First-principles data

SnIrLa3 (space group Pnma) | r2SCAN | shear modulus of elasticity 22 GPa | tensile modulus 58 GPa
Ta4Li2O11(11-20) surface (space group R-3c) | r2SCAN | γ_surf 1.10 J/m^2
La2TeBr2 (space group R-3m) | r²SCAN+rVV10, from the Fermi surface | mean intraband plasma frequency 3.03 eV
inverse spinel NFO (space group Imma) | r²SCAN+U (remark: without LO-TO splitting) | highest optical phonon frequency at Γ 701 cm-1 [measured: NiFe2O4 (inverse spinel, Fd-3m): highest zone-centre phonon 704 cm⁻¹ (single crystal, 300 K, polarized Raman spectroscopy)]
Y3Cu2Al7 (space group R-3m), (10-14) surface | r2SCAN | work function 3.43 eV
LuVO3 (space group Pnma) | r²SCAN+U | volumetric mass density 8.31 g cm⁻³ | formation energy with respect to competing phases -21 meV per atom
TiCu4Te4(105) surface (space group I-42m) | r²SCAN+rVV10 | γ_surf 0.65 J/m^2
BaCo2(PO4)2·H2O (space group C2) | r²SCAN+U | net magnetization 0.00 Bohr magnetons per atom
ordered NiGe0.25Si0.75 (space group P21/m) | r²SCAN, from the optical spectrum | intraband plasma frequency 5.28 eV
ZrCu2Sr2Se5 (space group C2/m) | r²SCAN+rVV10 | ΔE_f -1.49 eV per atom
Ca2Li2Ge5O13 (space group P-1) | r2SCAN | volumetric mass density 3.78 g cm⁻³ | formation energy with respect to competing phases 44 meV per atom | crystal binding energy relative to isolated atoms 5.09 eV per atom
MgNd (space group Pm-3m) | r²SCAN+rVV10 | bulk elastic modulus 39 GPa
stannite CdAg2GeSe4 | HSE06 with spin-orbit coupling where it matters, over all directions | electron effective mass 0.11 m_0
CdGaSbTe (space group R3m) | HSE06 | calculated smallest valence-to-conduction band separation at the same k-point 0.69 eV
AgLaO2(01-12) surface (space group R-3m) | r2SCAN | γ_surf 0.57 J/m^2
AlV (space group P4/mmm) | r²SCAN, with independent particles | k (film, λ = 248 nm) 1.88 | thin-film refractive index (n) at λ = 248 nm 1.98